Computed values

compound, space group, case, theory, mean atomic volume [Å³ per atom], experimental value
Tl3MnCl5, I4/mcm, -, r²SCAN, 28.8, -
orthorhombic InCuSe2, Ima2, atomic ordering with Ima2 symmetry, r²SCAN, 24.6, "InCuSe2 (I-42d): volume = 24.30 Å³/atom (293 K, diffraction)"
BaNa2GeSSe3, Cm, +1% biaxial strain in the (001) plane, SevenNet-0 (machine-learned potential), 28.3, -
rhombohedral Ga4NiRu2Y, R-3m, -, PBEsol, 15.5, -